First-principles data

With r2SCAN, we obtain for MgInN [R-3m] a calculated bandgap energy of 0.0 eV.
Calculations on CuGa3O6 [P2/m, #10] with r2SCAN yield an atomic volume of 10 Å³ per atom.
Experimentally, BP (F-43m) has a shear modulus of 157 GPa (polycrystal, derived from nanoindentation modulus and X-ray bulk modulus) and a Young's modulus of 324 GPa. Calculations on zinc-blende BP [F-43m, #216] with r2SCAN+rVV10 yield a G of 174 GPa and a Young's modulus of 390 GPa.
With r2SCAN, we obtain for hexagonal B2Ti a magnetic moment of 0.0 μB/atom.
Calculations on Cs4F6MnO18Tc3W4 [P1, #1] with r2SCAN+U (remark: the magnetic order is undecided) yield a magnetic moment of 0.3 μB/atom.
Calculations on Cu2GeMoO6 [P-1, #2] with r2SCAN yield a volumetric mass density of 5.65 g cm⁻³ and a cohesive energy of the solid of 4.95 eV/atom.
Calculations on Cu5MnFe4In10O25 [Amm2] with r2SCAN+U yield a B_0 of 165 GPa.
With r2SCAN, we obtain for AlMnNi [I4mm, #107] a B_0 of 122 GPa.